Calculated properties

With r²SCAN, we obtain for TcCuF$_6$ (space group R-3, No. 148) (on the lattice of TcAgF6) (remark: doubtful: the average over energy may be far from the value at the Fermi level itself, and can even change the other way) a DOS within ~0.2 eV of E$_F$ of 1.756 states/eV per atom. As measured, ScSb (Fm-3m) has a volume of 25.14 Å³/atom (diffraction). Calculations on CsCl-type scandium monoantimonide with r²SCAN yield a volume per atom of 23.8 A^3/atom. With r²SCAN, we obtain for Ni$_5$Al (space group Pmmn, No. 59) a volume per atom of 10.8 A^3/atom. Calculations on YHf4Mn5 (space group P4/mmm) with PBEsol yield a net magnetic moment μ of 0.49 μ_B/atom. With DD-r2SCANH, we obtain for C$_8$H$_2$Cl$_4$O$_4$ (space group C2/m, No. 12) (at 3 GPa) a calculated min. direct gap of 5.701 eV. Calculations on In$_3$Se (space group R-3m, No. 166) with HSEsol yield a DOS within ~0.2 eV of E$_F$ of 0.307 states/eV per atom, a Fermi-surface average of v$_F$ of 10.46 10⁵ m/s and an E − E(Imm2) of -33.76 meV/atom. Calculations on Ca$_2$AuO$_2$I (space group R-3m, No. 166) (+1.5% biaxial strain in the (10-10) plane) with WC yield a calculated min. direct gap of 2.574 eV. With r2SCAN-L, we obtain for TaNb$_2$WS$_8$ (space group Imm2, No. 44) (remark: doubtful: it includes the strain energy of another functional's geometry) a formation energy of -1.11 eV atom⁻¹. With r²SCAN, we obtain for Ba$_2$In$_7$Sn (space group P-4m2, No. 115) (at 2 GPa) a unit-cell edge length a of 5.003 angstrom, a lattice parameter c of 11.72 angstrom, a crystallographic density D$_x$ of 6.777 g/cc, a mean nearest-neighbor separation of 3.048 angstrom, a minimum first-shell distance around Ba of 3.801 angstrom and a maximum first-shell Ba–neighbour separation r$_{max}$ of 3.858 angstrom. Calculations on IrF$_4$ (iridium(IV) fluoride) (space group Fdd2, No. 43) (at 5 GPa) with PBEsol (remark: doubtful: differences from other cells or methods may come from unequal k-meshes, smearings or other settings) yield a largest on-site spin moment of 0.439 μ_B. Calculations on CaMn2O5 (space group Pmmn) (+3% uniaxial strain along [001]) with HSE06 yield a net magnetic moment μ of 0.00 μ_B/atom. With r2SCAN+rVV10, we obtain for VSn2S2Se4 (space group C2/m) a net magnetic moment μ of 0.11 μ_B/atom. With SCAN+rVV10, we obtain for Fe$_4$As$_3$PSe$_4$ (space group P1, No. 1) (P1 order with 50% unlike pairs) a calculated band gap E$_g$ of 0.66 eV. With PBEsol, we obtain for ZrAu$_3$S$_4$ (space group P-43m, No. 215) a formation energy of -0.42 eV atom⁻¹. With r²SCAN, we obtain for BeO$_2$ (beryllium peroxide) (space group Pa-3, No. 205) a formation energy of -1.56 eV atom⁻¹. Calculations on Ta$_2$VPd$_9$ (space group P4/mmm, No. 123) with SevenNet-l3i5 (machine-learned potential) yield a formation energy of -0.36 eV atom⁻¹.